DFT results

formula	space group	system	functional	calculated smallest direct gap [eV]	lab value
AsGaInSb(112̄0) surface	R3m	6.5 Å film	GGA-PBE	0.543	-
Mg4Se3Te	Cm	(010) surface, 10.7 Å film	HSE	3.351	-
zinc selenide ZnSe	-	(110)-cut slab, about 8 Å thick, with Te for the outermost Se	HSE	2.610	-
α-quartz GeO₂(0001) surface	P3₂21	9.6 Å film	HSE06@PBE	5.336	bulk GeO2 (hexagonal, quartz type, P3121): band gap 6.6 eV
tetragonal OSn	-	2D sheet, 2 layers	DFT-LDA	2.023	bulk OSn (P4/nmm): smallest direct gap 2.27 eV
gallium aluminum nitride GaAlN₂	Cm	-	HSE06@PBE	4.036	-
CaGaGeH(112̄0) surface	P3m1	6.2 Å film	revPBE	0.563	-
indium aluminum nitride InAlN₂	P3m1	(112̄0) facet, 5.0 Å film	HSE	1.716	Al0.5In0.5N (alloy, wurtzite, P63mc): optical gap 2.56 eV (film, sputtered on sapphire, degenerate n-type 10^20-10^21 cm-3, Burstein-Moss shifted)
CdI2-type HfSe₂	-	2D sheet, 1 layer	DFT-LDA	1.324	bulk HfSe2 (1T, P-3m1): smallest direct gap 2.02 eV (reflectivity)
In3GaP4	Cm	(010) surface, 10.2 Å film	HSE	1.981	In0.75Ga0.25P (P63mc): band gap 1.6 eV (nanostructure, 10 K, photoluminescence assigned to band-to-band emission)
indium gallium sulfide InGaS₂	P6₃mc	-	DFT-LDA	0.834	-
Na₃PSe₄(001) surface	P4̄2₁c	11.2 Å film	PBE0@PBE	3.215	-
rock salt ClLi(110) surface	Fm3̄m	19.7 Å film	LAK	5.827	bulk ClLi (rock salt, Fm-3m): band gap 9.4 eV (mostly low-temperature values)
rock salt CdO	-	-	LAK	1.366	smallest direct gap 2.3 eV (rocksalt, optical band gap)
Cl₃Li₂Mo₆P₃	Pm	-	HSE06@PBE	0.301	-
titanium oxide TiO₂	Pnma	(010) facet, 3.8 Å film	GGA-PBEsol	3.516	bulk TiO2 (anatase, I41/amd): smallest direct gap 3.5 eV
HgCd2S2Se	P3m1	(11-20) surface, 4.2 Å film	HSE	2.655	-
LaYO3	P3m1	(11-20) surface, 5.7 Å film	PBE0@PBE	4.723	-
BrRe₃Se₂Te₂	P1̄	2D sheet, 2 layers	HSE06@PBE	1.506	-
tetragonal scheelite BiO₄V(001) surface	I4₁/a	11.6 Å film	HSE03	3.115	-
rock salt PbSe(110) surface	-	13.2 Å film	rSCAN	1.201	bulk PbSe (rocksalt, Fm-3m): smallest direct gap 0.29 eV (300 K)
magnesium tin oxide MgSn₃O₄	Pmm2	-	HSE06@PBE	2.496	-
silver gallium telluride AgGaTe₂	I4̄2d	(110) facet, 6.7 Å film	GGA-PBE	0.981	bulk AgGaTe2 (chalcopyrite, I-42d): band gap 1.31 eV (300 K, direct)
gallium selenide GaSe	P6̄m2	-	HSE06@PBE	1.492	smallest direct gap 2.13 eV (10 K, quoted from Cingolani 1988)
Ga₄S₃Se	Cm	-	HSE03	2.127	-
silver phosphide AgP₂	P2₁/c	-	HSE06@PBE	1.342	-
AsIn₃PSb(100) surface	Imm2	8.7 Å film	r2SCAN+rVV10	0.907	-
orthorhombic CaCl2	Pnnm	(010) surface, 13.0 Å film	r2SCAN+D3(BJ)	6.020	bulk CaCl2 (Pnnm): band gap 10.5 eV (single crystal, XPS and quantum yield)
AsGe₅P₅Si	Cm	-	HSE06@PBE	0.809	-
zinc blende TeZn(110) surface	-	10.9 Å film	GGA-PBE	1.613	bulk TeZn (cubic, F-43m): band gap 2.26 eV (300 K)
Bi₅SbTe₉	Cm	2D sheet, 2 layers	HSE06@PBE	0.822	-
AsGa₃P₂(100) surface	Cmc2₁	17.5 Å film	HSE06@PBE	2.132	-